Task: estimate the PET-MAD-S 1.6 (machine-learned potential) result for Cs2AgAuTiS4 (#21).
Answer: shear modulus (Hill average) 16.07 GPa, Young's modulus (Hill average) 40.18 GPa, highest zone-centre vibration of the computed cell 388.8 cm⁻¹, energy of mixing from Cs2Ag2TiS4 and Cs2Au2TiS4 in the C222 structure -0.551 meV/atom, Poisson's ratio (Hill average) 0.250 and longitudinal speed of sound in a polycrystal 3.116 km/s

Q: What does SevenNet-0 (machine-learned potential) give for YPt6B2 (#191)?
A: The shear modulus (Hill average) is 24.82 GPa, the Young's modulus (Hill average) is 71.17 GPa, the elastic constant C11 is 249.4 GPa, the elastic constant C12 is 158.8 GPa, the elastic constant C13 is 124.8 GPa and the elastic constant C33 is 291.1 GPa.

Q: What does DFT (PBEsol) give for In4PAsSb2 (R3m)?
A: The shear modulus (Hill average) is 22.35 GPa, the Young's modulus (Hill average) is 58.30 GPa, the elastic constant C11 is 82.36 GPa, the elastic constant C12 is 35.91 GPa, the elastic constant C13 is 29.39 GPa and the elastic constant C33 is 92.37 GPa.

Q: What does SevenNet-0 (machine-learned potential) give for K2Ca2SbBi (#99)?
A: The shear modulus (Hill average) is 6.46 GPa, the Young's modulus (Hill average) is 17.10 GPa, the elastic constant C11 is 24.70 GPa, the elastic constant C12 is 14.42 GPa, the elastic constant C13 is 10.71 GPa and the elastic constant C33 is 25.37 GPa.

Q: What does rVV10 give for K2Li4BiAs (#25)?
A: The shear modulus (Hill average) is 11.05 GPa, the Young's modulus (Hill average) is 27.55 GPa, the highest zone-centre vibration of the computed cell is 410.9 cm⁻¹, the energy of mixing from KLi2As and KLi2Bi in the Pmmn structure is 11.12 meV/atom, the Poisson's ratio (Hill average) is 0.247 and the longitudinal speed of sound in a polycrystal is 3.269 km/s.

Q: What does PET-OMAD-S (machine-learned potential) give for Ca3Be2Cu2As4 (#164)?
A: The shear modulus (Hill average) is 43.93 GPa, the Young's modulus (Hill average) is 108.7 GPa, the elastic constant C11 is 154.8 GPa, the elastic constant C12 is 45.28 GPa, the elastic constant C13 is 34.74 GPa and the elastic constant C33 is 98.53 GPa.

Task: estimate the SevenNet-0 (machine-learned potential) result for La2CuSi (Amm2).
Answer: shear modulus (Hill average) 12.25 GPa, Young's modulus (Hill average) 34.15 GPa, Poisson's ratio (Hill average) 0.394, longitudinal speed of sound in a polycrystal 3.433 km/s, transverse speed of sound in a polycrystal 1.437 km/s and elastic Debye temperature 163.6 K

Q: What does DFT (PBEsol) give for Pb4CdTe5 (#139)?
A: The shear modulus (Hill average) is 25.24 GPa, the Young's modulus (Hill average) is 63.80 GPa, the elastic constant C11 is 77.00 GPa, the elastic constant C12 is 47.03 GPa and the elastic constant C13 is 9.16 GPa.

Task: estimate the DFT (PBEsol) result for ordered Cd0.2Mg0.8S0.4Se0.6 (#44).
Answer: shear modulus (Hill average) 15.93 GPa, Young's modulus (Hill average) 43.36 GPa, Poisson's ratio (Hill average) 0.361, longitudinal speed of sound in a polycrystal 4.652 km/s and transverse speed of sound in a polycrystal 2.168 km/s

Q: What does MACE-MPA-0 (machine-learned potential) give for ScPbIO6 (P312)?
A: The shear modulus (Hill average) is 37.84 GPa, the Young's modulus (Hill average) is 98.54 GPa, the elastic constant C11 is 164.5 GPa, the elastic constant C12 is 87.67 GPa, the elastic constant C13 is 42.93 GPa and the elastic constant C33 is 106.5 GPa.

Q: What does N12 give for LiNbOsSi (#216)?
A: The shear modulus (Hill average) is 106.1 GPa, the Young's modulus (Hill average) is 273.8 GPa, the elastic constant C11 is 310.7 GPa, the elastic constant C12 is 171.2 GPa and the elastic constant C44 is 140.5 GPa.

Task: estimate the MACE-MPA-0 (machine-learned potential) result for Ba2Pd3Ga (#25).
Answer: shear modulus (Hill average) 16.11 GPa, Young's modulus (Hill average) 43.31 GPa, Poisson's ratio (Hill average) 0.344, longitudinal speed of sound in a polycrystal 3.172 km/s, transverse speed of sound in a polycrystal 1.547 km/s and elastic Debye temperature 171.9 K

Q: What does PET-MAD-S 1.6 (machine-learned potential) give for Ge5HfN8 (#166)?
A: The shear modulus (Hill average) is 151.3 GPa, the Young's modulus (Hill average) is 371.4 GPa, the elastic constant C11 is 463.3 GPa, the elastic constant C12 is 131.2 GPa, the elastic constant C13 is 103.6 GPa and the elastic constant C33 is 440.5 GPa.

Q: What does PET-MAD-S 1.6 (machine-learned potential) give for Cs2Li2HfSe4 (#21)?
A: The shear modulus (Hill average) is 10.64 GPa, the Young's modulus (Hill average) is 26.60 GPa, the Poisson's ratio (Hill average) is 0.250, the longitudinal speed of sound in a polycrystal is 2.664 km/s, the transverse speed of sound in a polycrystal is 1.538 km/s and the elastic Debye temperature is 160.5 K.

Task: estimate the DFT (r2SCAN) result for In3GaN4 (Cm).
Answer: shear modulus (Hill average) 65.15 GPa, Young's modulus (Hill average) 170.6 GPa, highest zone-centre vibration of the computed cell 616.7 cm⁻¹, energy of mixing from InN and GaN in the P63mc structure 47.18 meV/atom, Poisson's ratio (Hill average) 0.309 and Vickers hardness (empirical estimate) 9.837 GPa

Task: estimate the MACE-MPA-0 (machine-learned potential) result for LaIrGa3 (I4mm).
Answer: shear modulus (Hill average) 26.44 GPa, Young's modulus (Hill average) 70.98 GPa, elastic constant C11 101.7 GPa, elastic constant C12 39.72 GPa, elastic constant C13 75.63 GPa and elastic constant C33 130.5 GPa

Q: What does hybrid DFT (HSE06) give for CsYIn2Br3Cl3 (P1)?
A: The shear modulus (Hill average) is 2.05 GPa, the Young's modulus (Hill average) is 5.52 GPa, the highest zone-centre vibration of the computed cell is 241.1 cm⁻¹, the energy of mixing from CsYIn2Cl6 and CsYIn2Br6 in the R3 structure is -0.553 meV/atom, the Poisson's ratio (Hill average) is 0.347 and the longitudinal speed of sound in a polycrystal is 1.628 km/s.

Q: What does DFT (PBEsol) give for In2Al2AsBi3 (P3m1)?
A: The shear modulus (Hill average) is 19.07 GPa, the Young's modulus (Hill average) is 49.86 GPa, the elastic constant C11 is 69.78 GPa, the elastic constant C12 is 33.71 GPa, the elastic constant C13 is 23.63 GPa and the elastic constant C33 is 87.03 GPa.

Task: estimate the PET-OMat-S (machine-learned potential) result for Rb2PdSSe (#44).
Answer: shear modulus (Hill average) 13.91 GPa, Young's modulus (Hill average) 35.84 GPa, Poisson's ratio (Hill average) 0.288, longitudinal speed of sound in a polycrystal 3.234 km/s, transverse speed of sound in a polycrystal 1.764 km/s and elastic Debye temperature 191.0 K

Task: estimate the EAM (force field) result for Ag2CuAl3 (#6) (remark: doubtful: it relaxed to a cell whose proportions differ from the given one's by over 8%).
Answer: shear modulus (Hill average) 36.63 GPa, Young's modulus (Hill average) 99.53 GPa, Poisson's ratio (Hill average) 0.359, longitudinal speed of sound in a polycrystal 5.161 km/s, transverse speed of sound in a polycrystal 2.424 km/s and elastic Debye temperature 322.4 K

Task: estimate the PET-MAD-S 1.6 (machine-learned potential) result for AgCuTl2Te4 (#82).
Answer: shear modulus (Hill average) 13.73 GPa, Young's modulus (Hill average) 37.21 GPa, elastic constant C11 52.74 GPa, elastic constant C12 36.85 GPa, elastic constant C13 38.62 GPa and elastic constant C33 52.26 GPa

Q: What does PET-OMAD-S (machine-learned potential) give for Ti6C3N2 (C2/m)?
A: The shear modulus (Hill average) is 149.0 GPa, the Young's modulus (Hill average) is 361.6 GPa, the Poisson's ratio (Hill average) is 0.213, the longitudinal speed of sound in a polycrystal is 9.010 km/s, the transverse speed of sound in a polycrystal is 5.440 km/s and the elastic Debye temperature is 816.9 K.

Q: What does DFT (PBEsol) give for Ta2O5 (Cmmm) (at 4.5 GPa)?
A: The shear modulus (Hill average) is 68.86 GPa, the Young's modulus (Hill average) is 189.2 GPa, the Poisson's ratio (Hill average) is 0.374, the longitudinal speed of sound in a polycrystal is 6.646 km/s and the transverse speed of sound in a polycrystal is 2.985 km/s.
Experimentally, Ta2O5 (phase not stated) has a shear modulus of 58 GPa (effective C44 of textured sputtered film, surface acoustic waves), a Young's modulus of 116 GPa (film, ion-beam sputtered, 150 nm on fused silica, nanoindentation continuous stiffness), a Poisson's ratio of 0.23 (deposited film), a longitudinal speed of sound of 4.8 km/s (textured polycrystalline sputtered film) and a transverse speed of sound of 2.6 km/s (textured sputtered film, surface acoustic waves).

Q: What does MACE-MPA-0 (machine-learned potential) give for TiV (#221) (remark: not the ground state)?
A: The shear modulus (Hill average) is 15.37 GPa, the Young's modulus (Hill average) is 43.69 GPa, the Poisson's ratio (Hill average) is 0.422, the longitudinal speed of sound in a polycrystal is 4.493 km/s, the transverse speed of sound in a polycrystal is 1.653 km/s and the elastic Debye temperature is 228.7 K.
Measurements on TiV (alloy, Im-3m) find a Debye temperature of 262 K (calorimetric, low-temperature specific heat).

Q: What does PET-MAD-S 1.6+D3(BJ) (machine-learned potential) give for HfS2Cl2 (#2)?
A: The shear modulus (Hill average) is 15.50 GPa, the Young's modulus (Hill average) is 38.64 GPa, the highest zone-centre vibration of the computed cell is 538.4 cm⁻¹ and the Poisson's ratio (Hill average) is 0.246.

Task: estimate the PET-OMat-S (machine-learned potential) result for Ba4Pd2CuAuP4 (Imm2).
Answer: shear modulus (Hill average) 27.69 GPa, Young's modulus (Hill average) 72.05 GPa, highest zone-centre vibration of the computed cell 269.1 cm⁻¹, energy of mixing from Ba2PdCuP2 and Ba2PdAuP2 in the P-6m2 structure -2.302 meV/atom, Poisson's ratio (Hill average) 0.301 and longitudinal speed of sound in a polycrystal 3.914 km/s

Task: estimate the PET-OMat-S+D3(BJ) (machine-learned potential) result for Be4SO7 (F-43m).
Answer: shear modulus (Hill average) 141.7 GPa, Young's modulus (Hill average) 341.7 GPa, elastic constant C11 310.0 GPa, elastic constant C12 135.4 GPa, elastic constant C44 196.0 GPa and Poisson's ratio (Hill average) 0.206

Q: What does PET-MAD-S 1.6 (machine-learned potential) give for CsGaF4 (#123)?
A: The shear modulus (Hill average) is 32.01 GPa, the Young's modulus (Hill average) is 80.80 GPa, the elastic constant C11 is 144.2 GPa, the elastic constant C12 is 27.42 GPa, the elastic constant C13 is 27.13 GPa and the elastic constant C33 is 77.98 GPa.

Q: What does SevenNet-0+D3(BJ) (machine-learned potential) give for CaWS4 (#88)?
A: The shear modulus (Hill average) is 10.92 GPa, the Young's modulus (Hill average) is 29.94 GPa, the elastic constant C11 is 62.21 GPa, the elastic constant C12 is 34.82 GPa, the elastic constant C13 is 28.03 GPa and the elastic constant C33 is 47.11 GPa.

Task: estimate the PET-OMat-S (machine-learned potential) result for VFe4 (#139).
Answer: shear modulus (Hill average) 78.11 GPa, Young's modulus (Hill average) 201.4 GPa, elastic constant C11 233.5 GPa, elastic constant C12 124.7 GPa, elastic constant C13 114.3 GPa and elastic constant C33 258.4 GPa

Q: What does SevenNet-l3i5 (machine-learned potential) give for Y3Cu2Al (#123)?
A: The shear modulus (Hill average) is 22.82 GPa, the Young's modulus (Hill average) is 61.73 GPa, the elastic constant C11 is 97.48 GPa, the elastic constant C12 is 55.07 GPa, the elastic constant C13 is 57.70 GPa and the elastic constant C33 is 92.07 GPa.

Task: estimate the PET-OMat-S (machine-learned potential) result for MoGeSi (#15).
Answer: shear modulus (Hill average) 86.85 GPa, Young's modulus (Hill average) 222.3 GPa, Poisson's ratio (Hill average) 0.280, longitudinal speed of sound in a polycrystal 6.160 km/s, transverse speed of sound in a polycrystal 3.407 km/s and elastic Debye temperature 462.9 K